{"compound": "Pb5Si3", "space_group": "No. 215", "method": "DFT-LDA", "theoretical band gap [eV]": 0.00}
{"compound": "B2 MnPd", "system": "[110], [001] shear strain component = +3.6%", "method": "rVV10", "remark": "not the ground state", "theoretical band gap [eV]": 0.00, "experimental value": "unstrained MnPd (P4/mmm): band gap 0 eV (metallic, no gap)"}
{"compound": "Cd2Ag3", "space_group": "No. 71", "method": "HSE06 hybrid DFT", "theoretical band gap [eV]": 0.00}
{"compound": "MoPt2-type VPt2", "system": "under biaxial strain of -2.25% in the (010) plane, other dimensions fixed", "method": "HSEsol", "theoretical band gap [eV]": 0.00}
{"compound": "GeP", "space_group": "R-3m", "method": "HSE06+D3(BJ)", "remark": "doubtful", "theoretical band gap [eV]": 0.21, "experimental value": "GeP (C2/m): band gap 0.9 eV"}
{"compound": "δ-Pd2Al3", "space_group": "No. 164", "system": "biaxially strained by -1% in the (11-20) plane", "method": "DFT (PBEsol)", "theoretical band gap [eV]": 0.00}
{"compound": "MgLa2", "space_group": "Cmcm", "system": "+0.5% biaxial strain in the (001) plane", "method": "HSE06 hybrid DFT", "theoretical band gap [eV]": 0.00}
{"compound": "NaLa2TaO6", "space_group": "P21/c", "system": "-0.8% biaxial strain in the (010) plane", "method": "SG4", "theoretical band gap [eV]": 4.01}
{"compound": "BaAg2Sn3", "space_group": "P6/mmm", "method": "HSE06 hybrid DFT", "theoretical band gap [eV]": 0.00}
{"compound": "K3H2Br", "space_group": "P-3m1", "method": "r2SCAN meta-GGA", "theoretical band gap [eV]": 4.15}
{"compound": "BaSrAg2S2Se", "space_group": "Cm", "system": "at 3 GPa", "method": "HSE12", "theoretical band gap [eV]": 2.20}
{"compound": "K2CaPbBr6", "space_group": "No. 146", "method": "HSE06 hybrid DFT", "theoretical band gap [eV]": 4.77}
{"compound": "BaFe2C2", "space_group": "No. 139", "method": "HSE06 hybrid DFT", "theoretical band gap [eV]": 0.00}
{"compound": "BeZn4Se5", "space_group": "No. 160", "method": "HSE06 hybrid DFT", "theoretical band gap [eV]": 2.76}
{"compound": "K2NiF4-type Ca2SiO4", "space_group": "I4/mmm", "system": "+1% biaxial strain in the (100) plane", "method": "r²SCAN+D4", "theoretical band gap [eV]": 4.87}
{"compound": "LaLuO3", "space_group": "No. 187", "method": "HSE06 hybrid DFT", "theoretical band gap [eV]": 3.21, "experimental value": "LaLuO3 (Pnma): optical gap 5.6 eV (at an unstated temperature, on a single crystal)"}
{"compound": "CsHF", "space_group": "No. 12", "system": "+0.75% uniaxial strain parallel to [100]", "method": "DFT (PBEsol)", "theoretical band gap [eV]": 5.66}
{"compound": "SnGeSe4", "space_group": "C2", "method": "r²SCANh", "theoretical band gap [eV]": 2.46}
{"compound": "GeC", "space_group": "No. 166", "system": "biaxially strained by +3% in the (10-10) plane", "method": "r2SCAN meta-GGA", "theoretical band gap [eV]": 0.51}
{"compound": "Ga4BAs3Sb2", "space_group": "R3m", "system": "on the lattice of Al4BAs3Sb2", "method": "DFT (PBEsol)", "theoretical band gap [eV]": 0.00}
{"compound": "zinc-blende CdS", "system": "under biaxial strain of +1% in the (110) plane, other dimensions fixed", "method": "PBEsol+D3", "theoretical band gap [eV]": 0.90, "experimental value": "unstrained CdS (zincblende, F-43m): band gap 2.4 eV (300 K, direct)"}
{"compound": "Ba4CaSe5", "space_group": "No. 166", "system": "[0001], [1-100] shear strain component = +3.38%", "method": "HSE06 hybrid DFT", "theoretical band gap [eV]": 2.62}
{"compound": "Zn2SiO4-III", "space_group": "Pnma", "system": "+1.5% shear strain between [001] and [010]", "method": "DFT (PBEsol)", "theoretical band gap [eV]": 2.74, "experimental value": "unstrained Zn2SiO4 (willemite, R-3): band gap 5.4 eV"}
{"compound": "Cs2KOI", "space_group": "No. 123", "method": "HSE06 hybrid DFT", "theoretical band gap [eV]": 1.58}
{"compound": "Ag2GeSiSe4", "space_group": "No. 42", "method": "DFT-LDA", "theoretical band gap [eV]": 0.35}
{"compound": "Y2PdCd", "space_group": "P4/mmm", "method": "HSE12s", "theoretical band gap [eV]": 0.00}
{"compound": "ZrSnS2Te2", "space_group": "P3m1", "system": "+0.75% uniaxial strain along [11-20]", "method": "HSE06+D3(BJ)", "theoretical band gap [eV]": 0.00}
{"compound": "AgBC4N4", "space_group": "No. 215", "method": "HSE06 hybrid DFT", "theoretical band gap [eV]": 5.99}
{"compound": "Pt2Ge", "space_group": "No. 139", "system": "using the Pt2Si cell parameters", "method": "HSE12", "theoretical band gap [eV]": 0.00}
{"compound": "SrCa3Te2S2", "space_group": "No. 65", "system": "biaxially strained by +0.75% in the (001) plane", "method": "r²SCANh+SOC", "theoretical band gap [eV]": 2.64}
{"compound": "InGaN2", "space_group": "No. 166", "system": "biaxially strained by +1.6% in the (10-10) plane", "method": "HSE06 hybrid DFT", "theoretical band gap [eV]": 1.63, "experimental value": "In0.5Ga0.5N (alloy, wurtzite, P63mc): band gap 1.75 eV (film, 295 K, optical absorption)"}
{"compound": "CdZn2SSe2", "space_group": "No. 8", "method": "HISS+SOC", "theoretical band gap [eV]": 2.53}